First-principles data

Q: What does DFT-r2SCAN give for the (111) facet of W5Mo3 [P4/mmm, no. 123]?
A: The WF is 4.46 eV.

Q: What does BEEF-vdW, on RPBE's structures give for the (101) facet of FeZn [P4/mmm, no. 123]?
A: The adsorption energy ΔE_ads of COOH calculated with the BEEF-vdW functional is -0.85 eV, the ΔE(*COOH) − ΔE(*HCOO) from DFT with BEEF-vdW is 0.82 eV and the adsorption energy ΔE_ads of HCOO calculated with the BEEF-vdW functional is -1.67 eV.

Q: What does the study of adsorption in HSE06+D4 (starting from r2SCAN's structures) give for the (001) facet of PrAsO4 (praseodymium orthoarsenate) [I4_1/a, no. 88]?
A: The adsorption energy E_ads of H2O calculated using HSE06 with the D4 dispersion correction is -1.12 eV.

Q: What does DFT-r2SCAN give for the (10-14) facet of Ti4ZnN2 [R-3m, no. 166]?
A: The surface formation energy is 1.98 J m-2.

Task: estimate the DFT-r2SCAN result for Mg15BeNb32O96 [C2].
Answer: formation energy per atom -2.98 eV per atom

Task: estimate the DFT-r2SCAN result for the (211) surface of Mo2Si [I4/mcm].
Answer: WF 4.48 eV

Q: What does DFT-r2SCAN give for an isolated Sb impurity in body-centered cubic wolfram?
A: The solution energy of Sb on the W site is 2.09 eV, the heat of solution of antimony on the tungsten sublattice at the solubility limit is 2.09 eV, the volume change per Sb atom substituting for W is 3.2 Å^3 and the solute–vacancy binding energy of Sb substituting for W is 1.00 eV.

Q: What does r2SCANh give for Au8Sc7AlS16 [R-3m, no. 166] (spin-restricted)?
A: The mean atomic volume is 22.3 Å³ per atom.

Task: estimate the r2SCAN+rVV10 result for Cr16Ta15NbO88 [R3m, no. 160].
Answer: formation energy per atom -2.37 eV per atom

Q: What does r2SCAN+U give for Fe38O39 [P-1, no. 2]?
A: The ρ is 5.77 g/cm³ and the formation energy ΔE_cp relative to the most competing phases is 26 meV per atom.

Q: What does DFT-r2SCAN give for orthorhombic iron ditelluride?
A: The mean atomic volume is 21.2 Å³ per atom.
In the lab, it shows a volume of 21.44 Å³/atom (diffraction).

Task: estimate the r2SCAN+rVV10 result for the (001) facet of C6O10N10F2 [P2_1/c, no. 14].
Answer: surface formation energy 0.14 J m-2

Q: What does DFT-r2SCAN give for a neutral Ga vacancy (VGa) in SrMg2Ga2N4 [Cm, no. 8]?
A: The total magnetic moment change ΔM upon vacancy formation is 1 Bohr magnetons.

Q: What does DFT-r2SCAN give for A15 elemental chromium?
A: The modulus of rigidity (G) is 124 GPa and the Young's modulus E is 323 GPa.
Experiment gives Cr (Im-3m) a shear modulus of 115 GPa (polycrystal, 298 K). Experiment gives Cr (bcc, Im-3m) a Young's modulus of 279 GPa.

Task: estimate the r2SCAN0 result for Hf7MoO16 [P1].
Answer: formation energy per atom -3.64 eV per atom

Q: What does r2SCAN+rVV10 give for the (011) facet of Ag3InI6 [P2_1, no. 4]?
A: The surface formation energy is 0.18 J m-2.

Task: estimate the DFT-r2SCAN result for ZrTiPd [P4/nmm].
Answer: ρ 7.56 g/cm³, formation energy ΔE_cp relative to the most competing phases 20 meV per atom, cohesion energy 5.28 eV per atom and DOS(E_F) 0.84 per eV per atom

Q: What does an optimally tuned hybrid with spin-orbit coupling give for TlGaSe2 (thallium gallium selenide) [I4/mcm, no. 140]?
A: The calculated E_gap is 0.90 eV.
Experiment gives TlGaSe2 (monoclinic, C2/c) a band gap of 1.95 eV (indirect).

Task: estimate the DFT-r2SCAN result for a neutral Fe vacancy (VFe) in Ti2MnFe3 [P6_3/mmc, no. 194].
Answer: total magnetic moment change ΔM upon vacancy formation -2.25 Bohr magnetons

Q: What does DFT-HSE06 give for gittinsite (CaZrSi2O7)?
A: The calculated min. direct gap is 6.62 eV.

Q: What does DFT-HSE06 give for Li4Zr3S8 [R-3m]?
A: The calculated min. direct gap is 1.55 eV and the calculated band gap with SOC is 1.40 eV.

Task: estimate the a calculation of effective masses (r2SCAN on HSE06's structure, without spin-orbit coupling) result for Cu3PS4 [Pmn21].
Answer: splitting between the top two valence bands at the VBM 0.42 eV

Task: estimate the DFT-r2SCAN result for MnMo17N36 [Cm, no. 8].
Answer: maximum on-site magnetic moment 1.18 Bohr magnetons, magnetic polarization J 0.02 T and energy advantage of parallel spin alignment over the best alternative arrangement 1 meV per magnetic atom

Task: estimate the DFT-r2SCAN result for Sr3AlAs3 [Cmce].
Answer: mean atomic volume 28.8 Å³ per atom
Experiment gives Sr3AlAs3 (Cmce) a volume of 28.48 Å³/atom (200 K, diffraction).

Q: What does DFT-r2SCAN give for YNi4Si [Cmmm, no. 65]?
A: The modulus of rigidity (G) is 79 GPa and the Young's modulus E is 206 GPa.

Q: What does DFT-r2SCAN give for the (001) facet of Mg2ZrO4 [P4_122, no. 91]?
A: The E_ad (intact H2, r2SCAN) is -0.13 eV.

Q: What does DFT-r2SCAN give for the (001) surface of SrRu2Ga2C [P4/mmm]?
A: The surface formation energy is 1.17 J m-2.

Task: estimate the DFT-r2SCAN result for SrMg9Ga3 [C2/m, no. 12].
Answer: ρ 2.98 g/cm³, formation energy ΔE_cp relative to the most competing phases 42 meV per atom, cohesion energy 2.12 eV per atom and DOS(E_F) 0.38 per eV per atom

Task: estimate the DFT-HSE06 result for Ag2CuSbS4 [I-42m, no. 121].
Answer: calculated E_gap 0.95 eV

Q: What does r2SCAN+rVV10 give for the (101) facet of Ta5W [C2/m, no. 12]?
A: The surface formation energy is 3.03 J m-2.

Task: estimate the an estimate of Ce³⁺'s light (r2SCAN+U ΔSCF and a learned potential's force constants) result for Na3GdI3Br3 [Cm].
Answer: Ce(III) luminescence Stokes shift (est.) 0.09 eV and estimated spectral width of each of the two luminescence bands of trivalent cerium at 300 K 114 meV

Task: estimate the DFT-r2SCAN result for the (120) facet of Ta5As4 [I4/m, no. 87].
Answer: WF 3.90 eV